Ni3S2 [No. 155], biaxial ε_∥ = -3%, (0001) plane by GGA-PBE (remark: without LO-TO splitting) => highest-frequency Γ mode without LO–TO splitting 381 cm^-1 [measured: unstrained Ni3S2 (R32): highest zone-centre phonon 351 cm⁻¹ (Raman)]
Ga3InSe3Te [No. 156], uniaxial strain ε = +1% along [11-20] by PET-OMat-S+D3(BJ) (machine-learned potential) (remark: without LO-TO splitting) => highest-frequency Γ mode without LO–TO splitting 285 cm^-1
AlCo8Ta3 [No. 12] by PET-OMat-S (machine-learned potential) (remark: without LO-TO splitting) => highest-frequency Γ mode without LO–TO splitting 418 cm^-1
Ag2Cl3K [No. 71] by GGA-PBEsol (remark: without LO-TO splitting) => highest-frequency Γ mode without LO–TO splitting 222 cm^-1